Simulation summary

| Compound | Symmetry | Case | Method | Remark | Result | observed |
|---|---|---|---|---|---|---|
| C2H4N4 | P2_1/c | - | GW (G0W0 from HSE06) | - | computed direct band gap 7.779 eV | - |
| C7H6N4Se3 | P-1 | on the lattice of C7H6N4S3 | AK13 | - | computed direct band gap 1.838 eV | - |
| Mg3Cu4In | I4/mmm | - | HSE06 | - | computed Eg 0.00 eV | - |
| Cu2HgGeS4 | C2 | - | r2SCAN | - | energy relative to the I-42m ordering 16.84 meV per atom | - |
| okayamalite (Ca2B2SiO7) | - | +2% strain applied along the [100] axis | r2SCAN | - | energy relative to the unstrained structure 3.089 meV per atom; uniaxial normal stress (compression negative) 5.160 GPa | - |
| SbS | P6_3/mmc | - | HSE06 | - | density of states within about 0.2 eV of the Fermi energy 0.410 states/eV per atom; average Fermi velocity 9.673 10⁵ m/s | - |
| Gd2CuO4 | I4/mmm | at a pressure of 2 GPa | HSE06 | - | max. atomic spin moment ms 6.840 μB | - |
| NaMnPO5 | P-1 | +4.5% shear strain between [001] and [010] | r2SCAN | doubtful | computed Eg 1.10 eV | - |
| Ba4Zr3TiO12 | P4/mmm | - | PBEsol | - | conduction-band effective mass 0.70 m₀ | - |
| Zr4S2Se5Te | P3m1 | -0.5% biaxial strain in the (0001) plane | r2SCAN+D3(BJ) | - | density of states within about 0.4 eV of the Fermi energy 0.191 states/eV per atom; energy relative to the unstrained structure 0.603 meV per atom; average of the two in-plane principal stresses (tension taken as positive) -0.646 GPa | - |
| Pb2Zn2SeTe3 | P-4m2 | - | WC | doubtful: it includes the strain energy of another functional's geometry | formation energy -0.23 eV per atom | - |
| In6GaAlN8 | P3m1 | (0001) in-plane biaxial strain of -1.2% | HSE06@PBE | - | computed direct band gap 1.295 eV | - |
| PdAgF4 | C2/m | - | HSE06 | - | wavenumber of the lowest-lying optical phonon at the Brillouin zone centre (negative if imaginary) 38.32 cm^-1 | - |
| C2H12N12O4 | C2/c | at a pressure of 2 GPa | r2SCAN+D4 | - | V/N 8.4 Å3/atom | C2H12N12O4 (C2/c) at ambient pressure: volume 9.21 Å³/atom (173 K, diffraction) |
| orthorhombic Bi2Se3 | - | (001) in-plane biaxial strain of +0.75% | GFN1-xTB (tight binding) | doubtful: it relaxed to a cell whose proportions differ from the given one's by over 8% | energy relative to the unstrained structure 0.810 meV per atom; average of the two in-plane principal stresses (tension taken as positive) 0.683 GPa | - |
| CrTi2HfC2N2 | Cm | Cm order with 42% unlike pairs | r2SCAN | - | mass per unit volume 7.666 g/cm3; average distance from each atom to its closest neighbor 2.119 Å; a-axis lattice constant 10.09 Å; b 3.086 Å; c-axis length 10.68 Å; interaxial angle β in the conventional cell 99.73 ° | - |